Calculated properties

| Compound | Space group | System | Functional | Remark | Result | experiment |
|---|---|---|---|---|---|---|
| Cd$_{2}$STe | Cm, monoclinic | - | rev-vdW-DF2 | doubtful: it includes the strain energy of another functional's geometry | formation energy -0.52 eV/atom | - |
| CuPt-ordered AlAs$_{2}$Ga | R3m, rhombohedral | -4.5% uniaxial strain along [0001] | PBE | - | computed band gap 0.32 eV | - |
| CdGa$_{4}$O$_{8}$Zn | F-43m, cubic | - | GFN1-xTB (tight binding) | - | volume 11.9 Å³/atom | - |
| cubic Br$_{3}$CsPb | Pm-3m, cubic | -1% biaxial strain in the (111) plane | GW (G0W0@PBE) | - | computed band gap 2.77 eV | - |
| HfO$_{8}$Ti$_{2}$W | Pm, monoclinic | - | PBEsol | - | lattice constant a 4.721 Å; lattice constant b 2.993 Å; lattice constant c 9.433 Å; density 7.303 g/cm³; mean distance to the nearest neighbour 1.965 Å; β of the conventional cell 90.74 ° | - |
| CdCo$_{4}$Fe$_{2}$Si | R-3m, rhombohedral | - | PBE | - | net magnetic moment 1.26 μB/atom | - |
| beta-NaFeO2-type GeN$_{2}$Zn | - | +1.5% uniaxial strain along [010] | LDA | - | computed smallest direct gap 1.736 eV | unstrained GeN2Zn (orthorhombic, Pna21): band gap = 3.3 eV |
| CdF$_{2}$ | P6$_{2}$22, hexagonal | - | PBEsol | - | computed smallest direct gap 3.698 eV | CdF2 (Fm-3m): smallest direct gap = 8.4 eV |
| Al2TeS | Fmmm | at 3 GPa | r²SCAN | - | longest distance from S to its first shell of neighbours 2.246 Å; change in volume -9.308 % | - |
| AgF$_{5}$Li$_{4}$ | C2/m, monoclinic | -0.75% biaxial strain in the (001) plane | PBEsol | - | energy relative to the unstrained cell 0.652 meV/atom; mean in-plane stress, positive in tension -0.903 GPa | - |
| Ni4Al2BiSb | Pm | +0.5% uniaxial strain along [001] | LDA | - | lattice constant a 5.214 Å; lattice constant b 3.837 Å; lattice constant c 5.785 Å; density 8.887 g/cm³; mean distance to the nearest neighbour 2.450 Å; shortest distance from Ni to its first shell of neighbours 2.381 Å | - |
| AgAl$_{3}$Ni | P3m1, trigonal | - | revPBE | - | density of states within about 0.2 eV of the Fermi level 0.201 states/eV per atom | - |
| ILi | Fm-3m, cubic | - | PBE | without LO-TO splitting | highest zone-center phonon frequency 120 cm-1 | ILi (Fm-3m): highest zone-centre phonon = 144 cm⁻¹ (film, far-infrared transmission) |
| FeMnPdPt | Cmmm, orthorhombic | - | MACE-MPA-0 (machine-learned potential) | - | volume 14.6 Å³/atom | - |
| LiPSe$_{2}$ | Cc, monoclinic | +2.4% biaxial strain in the (100) plane | PET-OMAD-S (machine-learned potential) | - | volume 20.9 Å³/atom | - |
| Co$_{7}$Cu | P4/mmm, tetragonal | -0.5% biaxial strain in the (001) plane | PBE | - | strain normal to the (001) plane 0.622 % | - |
| BiLiO$_{6}$Zr$_{2}$ | P4/mmm, tetragonal | - | SevenNet-0+D3(BJ) (machine-learned potential) | - | lowest optical phonon at the zone centre (negative if imaginary) -247.6 cm⁻¹ | - |
| H$_{2}$KLiS$_{2}$ | P-4m2, tetragonal | at 16 GPa | PBE0 | - | computed band gap 3.22 eV | - |
| Al2AsBi | P-4m2 | - | PBE+D3(BJ) | - | formation energy -0.06 eV/atom | - |
| Y3FeAu4Cd | R-3 | - | PBE | - | formation energy -0.55 eV/atom | - |
| Al$_{2}$Cu$_{3}$O$_{6}$Y | C2/m, monoclinic | - | PBEsol | - | mean distance from the Al site to its 6 nearest neighbours 1.938 Å | - |
| Ge$_{2}$SbScSe$_{5}$ | P3m1, trigonal | - | LDA | doubtful | mean electron effective mass 0.57 m_e | - |
| wurtzite-derived N$_{2}$SiZn | - | at 20 GPa | PET-OMat-S (machine-learned potential) | - | volume 9.7 Å³/atom | - |
| S$_{10}$Sn$_{3}$Ti$_{2}$ | C2/m, monoclinic | +1.5% uniaxial strain along [010] | PBE+D3(BJ) | - | lattice constant a 21.43 Å; lattice constant b 3.612 Å; lattice constant c 8.527 Å; density 4.046 g/cm³; mean distance to the nearest neighbour 2.477 Å; shortest distance from S to its first shell of neighbours 2.320 Å | - |